nickeline (NiAs) (P6$_3$/mmc), (0001) in-plane biaxial strain of +1% / DFT-PBEsol / volume 14.0 Å3/atom [experimental value: unstrained NiAs (P63/mmc): volume 14.07 Å³/atom (diffraction)]
L12 AgPt3 (Pm-3m) / DFT-PBEsol / volume 15.3 Å3/atom [experimental value: volume 14.83 Å³/atom (diffraction)]
tetragonal YC$_2$ (I4/mmm), uniaxial strain ε = -3% along [001] / DFT-PBEsol / volume 13.1 Å3/atom [experimental value: unstrained YC2 (I4/mmm): volume 13.95 Å³/atom (diffraction)]
Mo / PET-OMat-S (machine-learned potential) / volume 15.8 Å3/atom [experimental value: volume 15.59 Å³/atom (diffraction)]
β-MoB (Cmcm) / DFT-r2SCAN / volume 10.3 Å3/atom [experimental value: MoB (I41/amd): volume 10.23 Å³/atom (diffraction)]
cubic BAs (F-43m), uniaxial strain ε = +1.6% along [001] / MACE-MPA-0 (machine-learned potential) / volume 13.9 Å3/atom [experimental value: unstrained BAs (F-43m): volume 13.63 Å³/atom (diffraction)]
rocksalt PbSe (Fm-3m), uniaxial strain ε = -3% along [001] / PET-MAD-S 1.6 (machine-learned potential) / volume 28.9 Å3/atom [experimental value: unstrained PbSe (Fm-3m): volume 28.67 Å³/atom (298 K, diffraction)]
tetragonal AlB$_2$N$_3$ (I-4m2) / revPBE / volume 7.5 Å3/atom